| crystal | symmetry | system | theory | V/N [A^3/atom] | experiment |
|---|---|---|---|---|---|
| BaSrPtZn | No. 160 | - | vdW-DF-cx | 33.8 | - |
| ordered Sn₀.₂₅Ge₀.₇₅S | No. 6 | - | rVV10 | 23.1 | - |
| Cr3N2 | R-3m | -0.8% uniaxial strain along [1-100] | r2SCAN+rVV10 | 8.6 | - |
| Zr₂N₂Te | No. 194 | -1% biaxial strain in the (0001) plane | HSE06 | 16.3 | - |
| Ti4WC4 | I4/m | - | PBEsol | 10.9 | - |
| TaVMoIr | F-43m | - | PBEsol | 14.9 | - |
| Cs2MgH4 | I4/mmm | +1.2% biaxial strain in the (100) plane | MACE-MPA-0 (machine-learned potential) | 19.8 | unstrained Cs2MgH4 (Pnma): volume = 23.59 Å³/atom (diffraction) |
| Hf₂CuAl | No. 47 | - | LDA | 16.7 | - |
| Na₃Hg₂In₃Te₈ | No. 81 | - | SCAN+rVV10 | 36.5 | - |
| 1T-palladium disulfide | - | - | vdW-DF2 | 20.9 | PdS2 (Pbca): volume = 18.99 Å³/atom (diffraction) |
| WMoRuCu | Pmm2 | - | HSE06 | 14.1 | - |
| V7Cr | I4/mmm | +3% biaxial strain in the (001) plane | r2SCAN-L | 13.4 | - |